tetragonal LaSiGeTaO8 [I-4m2, no. 119], -1.5% biaxial strain in the (100) plane by HSE06@PBE -> computed smallest direct gap 5.214 eV
trigonal Al5GaP6 [P31m, no. 157] by GGA-PBEsol -> computed smallest direct gap 2.095 eV
Mo4Se5Te3 [Pm], -0.5% biaxial strain in the (001) plane by PBE+D3(BJ) -> computed smallest direct gap 0.839 eV
rhombohedral Bi3SbSe3Te3 [R3m, no. 160] by DFT-LDA (remark: doubtful: the gap is so narrow that the bands may be crossed or inverted) -> computed smallest direct gap 0.105 eV
orthorhombic GaAl2N3 [Cmc2_1, no. 36] by GGA-PBEsol -> computed smallest direct gap 3.285 eV [experiment: GaAl2N3 (alloy, P63mc): band gap = 4.87 eV (film, optical transmittance and reflectance)]
tetragonal Pb3Tl2O5F2 [I4/mmm, no. 139], on the lattice of Pb3In2O5F2 by HSE -> computed smallest direct gap 2.187 eV
cubic BiCl3 [Pm-3m, no. 221], +2% biaxial strain in the (001) plane by HSEsol -> computed smallest direct gap 1.617 eV
orthorhombic Al4P2AsSb [Pmm2, no. 25] by PW91 -> computed smallest direct gap 0.723 eV
monoclinic Sn3SiGe2O12 [P2, no. 3] by HSE -> computed smallest direct gap 4.028 eV
cubic SbF3 [Fm-3m, no. 225] by HSE06@PBE -> computed smallest direct gap 5.209 eV
K3As [P63/mmc] by PBEsol0 -> computed smallest direct gap 1.438 eV
rhombohedral YInAlGaO6 [R3, no. 146], +0.5% biaxial strain in the (0001) plane by HSE06@PBE -> computed smallest direct gap 4.451 eV
GeSe, free-standing 2D crystal, +1% biaxial strain in its plane by GGA-PBEsol -> computed smallest direct gap 0.944 eV
Hg4GeS6 [Cc], +1.5% biaxial strain in the (001) plane, other dimensions held by HSE06@PBE -> computed smallest direct gap 1.112 eV
tetragonal GeO2 [I4_1/amd, no. 141] by HSEsol -> computed smallest direct gap 4.837 eV [experiment: GeO2 (rutile, P42/mnm): band gap = 4.6 eV (single crystal, spectroscopic ellipsometry)]
hexagonal CaGa2P2 [P6_3/mmc, no. 194], +0.8% biaxial strain in the (0001) plane by GGA-PBE (remark: doubtful: the gap is so narrow that the bands may be crossed or inverted) -> computed smallest direct gap 0.519 eV